{"formula": "LuZn₃PAs₂", "sg": "P-6m2, #187", "case": "-1% axial strain in the [0001] direction", "xc": "PBEsol+U", "me* [m₀]": 0.11}
{"formula": "TiHfMoSi₆", "sg": "P2, #3", "xc": "PET-MAD-S 1.6 (machine-learned potential)", "min. optical phonon freq. at Γ (imag. as negative) [1/cm]": 133.6}
{"formula": "NbMoS₄", "sg": "P-6m2, #187", "case": "-1% axial strain in the [1-100] direction", "xc": "PBEsol", "electronic DOS in a window of about ±0.2 eV centered on the Fermi energy [states/eV per atom]": 0.423}
{"formula": "ZnO", "case": "two-dimensional crystal, ε_biax = +0.75% in plane", "xc": "PBEsol", "E_vac − E_CBM [eV]": 3.58}
{"formula": "CdZn₅S₃Se₃", "sg": "Cm, #8", "case": "(100) in-plane biaxial strain of -1.5%", "xc": "LDA", "a-axis lattice constant [Å]": 19.54, "lattice parameter b [Å]": 3.823, "c-axis length [Å]": 6.654, "mass density [g cm⁻³]": 5.196, "average nearest-neighbor distance [Å]": 2.346, "minimum first-shell distance around Se [Å]": 2.373}
{"formula": "cubic perovskite BaRuO3", "sg": "Pm-3m", "measured": "saturation moment per atom 0.16 μB (3C cubic perovskite)", "xc": "r2SCAN", "net spin moment [Bohr magnetons per atom]": 0.46}
{"formula": "MoS₂", "case": "two-dimensional crystal, uniaxial strain of -1.6% in the sheet plane, transverse to the shortest primitive vector", "xc": "non-SCC DFTB+LJ (tight binding)", "strain energy [meV/atom]": 3.477, "uniaxial stress as force per unit width (positive for tension) [N/m]": -2.118}
{"formula": "SiO₂", "sg": "Pna2₁, #33", "case": "-3% axial strain in the [001] direction", "measured": "SiO2 (amorphous): electron mass 0.5 m_e (film, tunnelling effective mass, thermally grown thin oxide, Fowler-Nordheim tunnelling)", "xc": "PW91", "me* [m₀]": 0.68}
{"formula": "Ni₄SiGe₃", "sg": "Cm, #8", "case": "-2.4% axial strain in the [100] direction", "xc": "PBEsol", "electronic DOS in a window of about ±0.2 eV centered on the Fermi energy [states/eV per atom]": 0.381, "strain energy [meV/atom]": 4.007, "longitudinal stress in uniaxial tension (+) or compression (−) [GPa]": -4.150}
{"formula": "K₂TaNbO₆", "sg": "P4/mmm, #123", "measured": "KTa0.5Nb0.5O3 (alloy): band gap 3.6 eV", "xc": "PBE", "calculated band gap Eg [eV]": 1.62}
{"formula": "ZnCdS2O8", "sg": "Amm2", "xc": "PBE0@PBE", "calculated band gap Eg [eV]": 5.97}
{"formula": "Cd₂Hg₂S₂TeSe", "sg": "Pm, #6", "case": "+1.6% axial strain in the [001] direction", "xc": "MACE-MPA-0+D3(BJ) (machine-learned potential)", "average volume per atom [Å3/atom]": 28.9}
{"formula": "CrWN₂", "sg": "P-6m2, #187", "case": "(0001) in-plane biaxial strain of -0.5%", "xc": "revPBE", "electronic DOS in a window of about ±0.2 eV centered on the Fermi energy [states/eV per atom]": 0.754, "average Fermi velocity [10⁵ m/s]": 2.895, "DOS spin polarization near EF [%]": 38.27, "max. atomic spin moment ms [Bohr magnetons]": 0.990}
{"formula": "NbSiC₂", "sg": "R3m, #160", "case": "-0.75% axial strain in the [1-100] direction", "xc": "PBEsol", "average volume per atom [Å3/atom]": 12.1}
{"formula": "VSnS₄", "sg": "P2/m, #10", "case": "(100) in-plane biaxial strain of +3%", "xc": "PBE+D3(BJ)", "a-axis lattice constant [Å]": 5.267, "lattice parameter b [Å]": 3.550, "c-axis length [Å]": 6.455, "mass density [g cm⁻³]": 4.099, "average nearest-neighbor distance [Å]": 2.430, "minimum first-shell distance around V [Å]": 2.386}
{"formula": "HfSnO4", "sg": "Cmmm", "case": "-1% uniaxial strain along [001]", "xc": "PET-OMat-S (machine-learned potential)", "average volume per atom [Å3/atom]": 12.6}